Formula	Space group	Case	Method	Result	observed
FePt6In	No. 123	-	DFT (LDA)	formation energy -0.26 eV atom⁻¹	-
Ba2La2O5	No. 14	-	SCAN	strong-absorption onset (α = 10 μm⁻¹) 4.840 eV; reflectance R at λ = 589 nm 13.10 %; real refractive index (589 nm) 2.135; optical constant k at λ = 589 nm 0.000; real refractive index (193 nm) 2.471; optical constant k at λ = 193 nm 1.202	-
BaV3O8	No. 12	+2% (001) biaxial strain, out-of-plane dimension fixed	DFT-PBEsol	electron spin polarization in an energy window around EF 77.20 %; maximum spin magnetic moment on a single atom 0.810 μ_B; energy relative to the unstrained structure 5.233 meV atom⁻¹; mean in-plane stress σ∥ (positive = tensile) 3.156 GPa	-
Nb8Mo6FeNi	No. 69	P = 3 GPa	PET-MAD-S 1.6 (machine-learned potential)	mean atomic volume 15.9 Å^3/atom	-
ordered Sr0.25Ca0.75Po	No. 221	-	vdW-DF-C09	elastic constant C44 15.36 GPa; Poisson's ratio (Voigt–Reuss–Hill average) 0.245; polycrystalline longitudinal sound velocity 3.302 km/s; transverse acoustic velocity vT in polycrystalline form 1.919 km/s; Debye temperature from elastic constants 193.8 K	-
ordered Cd0.25Mg0.75O	No. 25	-	DFT-HSE06	ρ_calc 4.024 g/cm^3; ⟨dNN⟩ 1.998 Å; a 3.298 Å; cell length b 6.669 Å; lattice constant c 4.676 Å; average distance from the O site to its 4 nearest neighbors 2.034 Å	-
Rb2InBiI6	Fm-3m	-	evGW0@r²SCAN	strong-absorption onset (α = 10 μm⁻¹) 1.857 eV; reflectance R at λ = 589 nm 32.72 %; real refractive index (589 nm) 3.339; optical constant k at λ = 589 nm 1.013; real refractive index (193 nm) 1.706; optical constant k at λ = 193 nm 0.430	-
BeCd2Se2Te	No. 156	-	DFT-PBEsol	Debye temperature from elastic constants 214.6 K	-
Mg2PbZnSe4	No. 6	-	DFT (LDA)	formation energy -0.79 eV atom⁻¹	-
VCo3	No. 139	-	DFT-PBEsol	net magnetization 0.47 Bohr magnetons per atom	-
Sr2Ge3S8	C2/m	-	evGW0@r²SCAN	calculated Eg 1.83 eV	-
VNi6Si	No. 123	uniaxial strain ∥ [100]: -0.8%	DFT-PBEsol	mean atomic volume 10.6 Å^3/atom	-
Cs3TaS4	No. 121	-	DFT-r2SCAN	mean atomic volume 45.7 Å^3/atom	Cs3TaS4 (Pnma): volume = 35.46 Å³/atom (153 K, diffraction)
AgInSe2 (silver indium diselenide)	No. 166	-	DFT-r2SCAN	DOS within ~0.2 eV of EF 0.211 states/eV per atom; mean Fermi velocity ⟨vF⟩ 3.524 10⁵ m/s	-
ZrV2Se6	P-31m	-	PBEsol+SOC	net magnetization 0.25 Bohr magnetons per atom	-
Sc3Au2Zn2In2	Cm	-	DFT-r2SCAN	Debye temperature from elastic constants 287.1 K	-